DFT results

With HSEsol, we obtain for the orthorhombic Ti3AlO(110) surface (Cmcm, No. 63) (5.8-Å-thick slab) a density of states within about 0.2 eV of the Fermi energy of 0.548 states/eV per atom.
Calculations on Mn3Co4Ga (I4/mmm) with GGA-PBEsol yield a lowest zone-centre optic mode frequency (negative when imaginary) of 173.8 cm-1.
Calculations on NbSn2 (Fddd) with GGA-PBEsol yield a volume per atom of 21.9 Å3/atom. Experiment gives NbSn2 (Fddd) a volume of 22.12 Å³/atom (diffraction).
Calculations on Se_P (3-fold site) in trigonal RhNiP (P31m, No. 157) (1 out of 9) with HISS yield a density of states within about 0.4 eV of the Fermi energy of 0.207 states/eV per atom.